| Formula | Space group | Case | Functional | Remark | Conduction-band effective mass [m_0] | measured |
|---|---|---|---|---|---|---|
| NiO2 | R-3m | sheet, 3 layers | LAK | - | 0.83 | - |
| lanarkite (Pb2SO5) | - | - | DFT (PBEsol) | - | 0.57 | - |
| Ga4 Se1 Te5 | No. 1 | - | DFT (PBEsol) | doubtful | 0.21 | - |
| B1 F6 In1 Sr1 | No. 1 | two-dimensional (2D) nanosheet, layer count 2 | r²SCAN+rVV10 | - | 0.66 | - |
| Ba1 Br1 N3 | No. 11 | - | PBEsol+D3 | - | 0.95 | - |
| Cd1 Fr1 I3 | No. 12 | - | HISS+SOC | - | 0.34 | - |
| Ag3 Cu1 Hg2 S8 Si2 | No. 1 | - | DFT (r2SCAN) | - | 0.20 | - |
| HfPt2S6 | R-3 | sheet, 3 layers | HSE06+D3 | - | 0.84 | - |
| dicadmium stannate (Cd2SnO4) | No. 12 | - | DFT (r2SCAN) | - | 0.20 | Cd2SnO4 (Fd-3m): electron mass = 0.22 m_e (film, method of four coefficients) |
| Mg1 Rb2 Se4 Zn2 | No. 12 | - | DFT (PBEsol) | - | 0.18 | - |
| CsLiCdO2 | P-1 | - | DFT (r2SCAN) | - | 0.35 | - |
| epsilon-indium(II) selenide | - | - | r²SCAN+D3(BJ) | - | 0.12 | InSe (phase not stated): electron mass = 0.143 m_e |
| phosphonium bromide (PH4Br) | No. 129 | two-dimensional (2D) nanosheet, 1-layer | rVV10 | - | 0.96 | - |
| C1 F1 Sr1 | No. 12 | - | DFT (r2SCAN) | - | 0.88 | - |
| Ag2 Br1 Cl2 Cs1 | No. 63 | - | rev-vdW-DF2 | - | 0.40 | - |
| Ba4 Br5 Sb1 | No. 12 | - | mBEEF | - | 0.83 | - |
| Hg3 S1 Te2 | No. 5 | - | DFT (r2SCAN) | - | 0.38 | - |
| Al4InAs2Sb3 | Cm | - | DFT (PBEsol) | - | 0.07 | - |
| lithium zinc orthogermanate (Li2ZnGeO4) | No. 31 | - | DFT (PBEsol) | - | 0.38 | - |
| As3 Rh4 Sb1 Zr4 | No. 215 | - | DFT (r2SCAN) | - | 0.35 | - |
| MgZn2S2Te | Imm2 | - | DFT (LDA) | - | 0.15 | - |
| Cl4 In2 Rb1 Tl1 | No. 10 | - | DFT (r2SCAN) | doubtful | 0.42 | - |
| Al2TeSeS3 | Cm | - | r²SCAN+D3(BJ) | - | 0.28 | - |
| C3 N6 Sc1 Y1 | No. 8 | - | BLYP | - | 0.96 | - |